Al1 Ba2 O6 Ta1 [Fm$\bar{3}$m] by PBEsol => formation energy from the elements -3.08 eV atom⁻¹
ordered Hf$_{0.6}$Ti$_{0.4}$N [R$\bar{3}$m] by WC => density of states within about 0.2 eV of the Fermi energy 0.379 states/eV per atom
Mn2CoNi [Pmmm], -0.5% biaxial strain in the (001) plane by PBEsol => longest Ni–neighbour distance in the first coordination sphere 2.471 Å, out-of-plane strain ε$_⊥$ for the (001) orientation 0.285 %
Co1 Ni1 Si4 [R$\bar{3}$m], -0.5% uniaxial strain along [1-100] by GFN1-xTB (tight binding) => mean atomic volume 14.2 Å3/atom
Fe2 Pd1 Ru1 [P4/mmm], -0.8% uniaxial strain along [100] by PBEsol (remark: doubtful) => total magnetic moment per atom 0.00 μB per atom
C3 Nb1 Ta2 [P$\bar{6}$m2], -1% uniaxial strain along [0001] by r²SCAN => density of states within about 0.4 eV of the Fermi energy 0.418 states/eV per atom
B2 Sc1 Ta1 [Pmn2$_1$], -1.5% uniaxial strain along [010] by LDA => density of states within about 0.2 eV of the Fermi energy 0.524 states/eV per atom
Cl1 Mn2 P1 [R$\bar{3}$m] by r²SCAN (remark: not the ground state) => density of states within about 0.2 eV of the Fermi energy 0.573 states/eV per atom, average band velocity magnitude at E$_F$ 3.230 10⁵ m/s, degree of spin polarisation around E$_F$ 30.63 %, largest single-site spin moment (m$_{max}$) 3.258 μB
ordered HfS$_{1.75}$Se$_{0.25}$ [R3m] by PET-OMAD-S (machine-learned potential) => polycrystalline shear modulus in the Voigt-Reuss-Hill approximation 28.60 GPa, Hill Young's modulus E$_H$ 70.59 GPa, single-crystal elastic constant C11 84.78 GPa, single-crystal elastic constant C12 24.95 GPa, single-crystal elastic constant C13 21.27 GPa, single-crystal elastic constant C33 93.47 GPa
rhombohedral Sb [R-3m], -0.75% uniaxial strain along [0001] by PET-OMat-S (machine-learned potential) (remark: without LO-TO splitting) => highest-frequency Γ mode without LO–TO splitting 148 cm⁻¹ [experimental value: Sb (R-3m): highest zone-centre phonon = 150 cm⁻¹ (at room temperature, by Raman spectroscopy, on crystalline antimony of 99.999% purity)]
Hf1 Pt2 S1 Se5, 2D sheet, +2% uniaxial strain along a shortest lattice vector by r²SCAN (remark: doubtful) => ionization potential 5.87 eV
Cu1 Ga1 S1 Te1 [I2$_1$2$_1$2$_1$], -0.8% biaxial strain in the (010) plane by PET-OMAD-S (machine-learned potential) => mean atomic volume 22.2 Å3/atom
Ba2 Fe1 Nb1 O6 [P4/mmm] by PBE => formation energy from the elements -2.48 eV atom⁻¹
K1 O3 Sb1 [Pnma], -1.2% biaxial strain in the (100) plane by PBEsol => mean atomic volume 12.4 Å3/atom [experimental value: unstrained K1 O3 Sb1 (R-3): volume = 15.11 Å³/atom (diffraction)]
Cl1 Fe2 P1 [P4mm], +2% uniaxial strain along [110] by rev-vdW-DF2 => density of states within about 0.2 eV of the Fermi energy 0.716 states/eV per atom, average band velocity magnitude at E$_F$ 2.237 10⁵ m/s, degree of spin polarisation around E$_F$ -24.53 %, largest single-site spin moment (m$_{max}$) 2.093 μB, E$_{strained}$ − E$_{unstrained}$ 3.111 meV atom⁻¹, uniaxial stress σ (positive in tension) 3.018 GPa
Al1 As7 In6 [Cm] by MACE-MPA-0 (machine-learned potential) => lowest zone-center optical phonon frequency (negative if imaginary) 43.69 cm⁻¹
GaAl2B3N6 [Cm] by SevenNet-0+D3(BJ) (machine-learned potential) (remark: without LO-TO splitting) => highest-frequency Γ mode without LO–TO splitting 1020 cm⁻¹
ordered Hf$_{0.5}$Zr$_{0.5}$O$_2$ [P2$_1$] by MACE-MPA-0 (machine-learned potential) => mean atomic volume 12.0 Å3/atom
ordered In$_{0.5}$Ga$_{0.5}$S [P6$_3$mc], on the lattice of InGaSe2 by vdW-DF-cx => calculated bandgap energy 0.57 eV
hawleyite (CdS), +1.5% biaxial strain in the (110) plane, other dimensions held by PBEsol => avg. NN distance r$_{NN}$ 2.549 Å, minimum first-shell distance around Cd 2.549 Å, longest Cd–neighbour distance in the first coordination sphere 2.553 Å
Ge1 Li4 Mg1 O8 Si1 Zn1 [Pm] by PBEsol => lattice parameter along the a axis 4.968 Å, lattice constant b 6.182 Å, lattice constant c 5.441 Å, ρ 3.439 g cm⁻³, avg. NN distance r$_{NN}$ 1.796 Å, lattice angle β of the conventional cell 90.11 deg
I2 K4 O1 [I4/mmm], -1% biaxial strain in the (100) plane by PET-OMat-S+D3(BJ) (machine-learned potential) => mean atomic volume 33.6 Å3/atom
Cu1 O2 Sn1 [P4/nmm] by PBE+D3(BJ) => mean atomic volume 14.4 Å3/atom
Cd3 O8 Sn5 [Cm], -1.2% biaxial strain in the (001) plane by rVV10 => lattice parameter along the a axis 23.23 Å, lattice constant b 3.958 Å, lattice constant c 6.391 Å, ρ 5.996 g cm⁻³, avg. NN distance r$_{NN}$ 2.151 Å, minimum first-shell distance around Cd 2.246 Å
eta-Cu2In [P63/mmc] by LDA (remark: doubtful: it includes the strain energy of another functional's geometry) => formation energy from the elements 0.11 eV atom⁻¹ [experimental value: formation enthalpy = -24 kJ/mol (η)]
Dy1 Ni4 P2 [P4$_2$/mnm] by PBE => mean atomic volume 12.9 Å3/atom
Ba1 Ca1 O6 Ti2 [I$\bar{4}$2m] by PBEsol => lattice parameter along the a axis 5.506 Å, lattice constant c 7.887 Å, ρ 5.127 g cm⁻³, avg. NN distance r$_{NN}$ 2.094 Å
S2 Ti1 [P$\bar{3}$m1] by optB88-vdW => lowest zone-center optical phonon frequency (negative if imaginary) 126.3 cm⁻¹
In2AlGaO6 [Cm], -3% biaxial strain in the (100) plane by PBEsol => lattice parameter along the a axis 13.25 Å, lattice constant b 3.101 Å, lattice constant c 5.782 Å, ρ 5.986 g cm⁻³, avg. NN distance r$_{NN}$ 1.856 Å, minimum first-shell distance around O 1.752 Å
α-Ti [P63/mmc] by r²SCAN => mean atomic volume 17.3 Å3/atom [experimental value: volume = 17.64 Å³/atom (diffraction)]
Bi2 Pb1 Te4, 2D sheet by PBE => ionization potential 5.45 eV
Cl1 Zr1, 2D sheet, -0.8% biaxial strain in its plane by PBEsol => avg. NN distance r$_{NN}$ 2.602 Å, separation of the outermost nuclei along the surface normal 5.850 Å, minimum first-shell distance around Cl 2.602 Å, longest Cl–neighbour distance in the first coordination sphere 2.602 Å